Simulation summary

[r2SCAN+SOC] Mg2LaHgP3 in P63/mmc: mean atomic volume = 24.0 Å3/atom
[DFT (r2SCAN)] Ti3Ta2NbFe3Ru3 in Cmm2: mean atomic volume = 14.5 Å3/atom
[DFT (LDA)] trigonal Ba1 O6 Rh1 Si1 in P312 (remark: doubtful): mean atomic volume = 13.2 Å3/atom
[r2SCAN+SOC] V2MoW in Pmmm: mean atomic volume = 14.5 Å3/atom
[BLYP] tetragonal Be1 N2 O1 Sr3 in P4/mmm: mean atomic volume = 18.1 Å3/atom
[DFT (r2SCAN)] cubic Al1 Nb1 Ru2 in Fm-3m, [111] axis strained uniaxially by +0.5%: mean atomic volume = 14.6 Å3/atom [experiment: unstrained Al1 Nb1 Ru2 (Fm-3m): volume 14.43 Å³/atom (diffraction)]
[DFT-PBEsol] rhombohedral Pt1 Si2 Sr1 in R-3m: mean atomic volume = 20.2 Å3/atom
[B1WC] cristobalite-type AlPO4 in I-4: mean atomic volume = 15.9 Å3/atom [experiment: AlPO4 (P3121): volume 12.86 Å³/atom (diffraction)]
[WC] cubic Ag3 Pt1 in Pm-3m, [001] axis strained uniaxially by +2%: mean atomic volume = 16.4 Å3/atom
[SCAN] cubic Au2 Tl1 Y1 in Fm-3m: mean atomic volume = 21.5 Å3/atom
[DFT (r2SCAN)] tetragonal Co1 Si1 Ta4 in I422, [110] axis strained uniaxially by +0.8%: mean atomic volume = 15.8 Å3/atom
[hybrid DFT (HSE06)] tetragonal Mo5 Nb2 Ta1 in I4/mmm, biaxially strained by -0.5% in the (001) plane: mean atomic volume = 16.1 Å3/atom